Task: estimate the revPBE+D3 result for B2 TiRu in Pm-3m.
Answer: cell parameter a 3.029 Å
In the lab, it shows a = 3.06 Å.

Task: estimate the SCAN result for hexagonal MnPtGa.
Answer: cell parameter a 4.297 Å and lattice parameter c 5.544 Å
Experimentally, it has a = 4.328, c = 5.576 Å (diffraction).

Task: estimate the PBEsol result for Na₂ZnGe₂S₆ in Cc, No. 9.
Answer: cell parameter a 7.278 Å, lattice parameter b 12.315 Å, lattice parameter c 11.446 Å and beta 100.72 °

Task: estimate the r²SCAN+rVV10 result for K3GdF6 in P21/c.
Answer: cell parameter a 6.287 Å, lattice parameter b 6.586 Å, lattice parameter c 10.712 Å and beta 123.81 °
Experiment gives it a = 6.376, b = 6.592 Å (single crystal, single-crystal X-ray diffraction, on the paper's own axes).

Task: estimate the vdW-DF3-opt2 result for rutile-type CrO₂.
Answer: cell parameter a 4.412 Å and lattice parameter c 2.906 Å
In experiments on CrO2 (P42/mnm), a = 4.41, c = 2.91 Å (tetragonal).

Task: estimate the OFR2 result for LuAg₂ in I4/mmm, No. 139.
Answer: cell parameter a 3.606 Å and lattice parameter c 9.035 Å
In the lab, LuAg2 (I4/mmm) shows a = 3.628, c = 9.113 Å (MoSi2 type).

Task: estimate the vdW-DF2 result for Cs₄Ge(P₂Se₆)₂ in Pca2₁, No. 29.
Answer: cell parameter a 15.021 Å, lattice parameter b 7.776 Å and lattice parameter c 25.675 Å
As measured, it has a = 14.327, b = 7.62, c = 24.63 Å (293 K, diffraction, on the paper's own axes).

Q: What does PBEsol give for B33 ZrNi?
A: The cell parameter a is 3.260 Å, the lattice parameter b is 9.877 Å and the lattice parameter c is 4.016 Å.
Measurements on it find a = 3.262, b = 9.972, c = 4.103 Å (orthorhombic Cmcm, 300 K, powder XRD, on the paper's own axes).